MgMn5S8 (space group I-4m2) by r²SCAN → atomic volume 19.0 A^3/atom
LaPd3P (space group Aea2) by r²SCAN → atomic volume 18.8 A^3/atom
CoMnGaSe4 (space group P4122) by r²SCAN → atomic volume 20.6 A^3/atom
CsInBiH (space group P3m1) by r2SCAN+rVV10 → atomic volume 32.6 A^3/atom
Li9Ge4 (space group Cmcm) by r²SCAN → atomic volume 15.5 A^3/atom [expt.: volume 16.61 Å³/atom (diffraction)]
MoFeCo6 (space group P4/mmm) by r²SCAN → atomic volume 11.2 A^3/atom
Sr2Pt3CuGa4 (space group P-4m2) by r²SCAN → atomic volume 19.6 A^3/atom
Ti5CuIn4 (space group P4/mmm) by r²SCAN → atomic volume 18.1 A^3/atom
Mg2GaSn (space group P4/mmm) by r²SCAN → atomic volume 21.0 A^3/atom
V6Mn2Al (space group C2/m) by r²SCAN → atomic volume 13.3 A^3/atom
Cu2MnAsO6 (space group P1) by r2SCAN+U → atomic volume 9.9 A^3/atom
Y2Pd3ZnAl4 (space group P-4m2) by r²SCAN → atomic volume 18.4 A^3/atom
Ca2Cu4Zn3Al (space group P-4m2) by r²SCAN → atomic volume 17.3 A^3/atom
Y2ScSnC (space group P4/mmm) by r²SCAN → atomic volume 21.8 A^3/atom
BaZnBiAs (space group I4/mmm) by r2SCAN+rVV10 → atomic volume 28.1 A^3/atom
CaRuB4 (space group Cmmm) by r²SCAN → atomic volume 10.1 A^3/atom
CsLi2BrCl2 (space group Cmcm) by r2SCAN+rVV10 → atomic volume 27.1 A^3/atom
TiTa2Ru (space group I4/mmm) by r²SCAN → atomic volume 16.4 A^3/atom
SrSiAs2 (space group C2/c) by r2SCAN+rVV10 → atomic volume 25.2 A^3/atom
NaInTeS (space group Cc) by r2SCAN+rVV10 → atomic volume 30.1 A^3/atom
Bi5O7F (space group C2/m) by r2SCAN+rVV10 → atomic volume 17.1 A^3/atom
ZrSBr (space group Pmmn) by r2SCAN+rVV10 → atomic volume 24.2 A^3/atom
AgCu2TeSe4 (space group I-42m) by r2SCAN+rVV10 → atomic volume 24.3 A^3/atom
PrHg (space group Pm-3m) by r²SCAN → atomic volume 28.4 A^3/atom [expt.: volume 27.41 Å³/atom (diffraction)]
CaPtGa (space group P-62m) by r²SCAN → atomic volume 19.7 A^3/atom [expt.: CaPtGa (Pnma): volume 20.14 Å³/atom (diffraction)]
C12H14N2O2 (space group P-1) by r2SCAN+rVV10 → atomic volume 8.4 A^3/atom
Zr4Au2In5 (space group P2/m) by r²SCAN → atomic volume 21.4 A^3/atom
Fe6IrGe (space group R-3m) by r²SCAN → atomic volume 12.5 A^3/atom
C8H3Cl3N2O2 (space group P-1) by r2SCAN+rVV10 → atomic volume 12.8 A^3/atom [expt.: volume 13.38 Å³/atom (174 K, diffraction)]
Ca6Rh2Pd (space group Immm) by r²SCAN → atomic volume 26.8 A^3/atom
FrLa(SeO4)2 (space group P-3) by r²SCAN → atomic volume 21.3 A^3/atom
Rb2PbUSe4 (space group P2/m) by r2SCAN+rVV10 → atomic volume 32.2 A^3/atom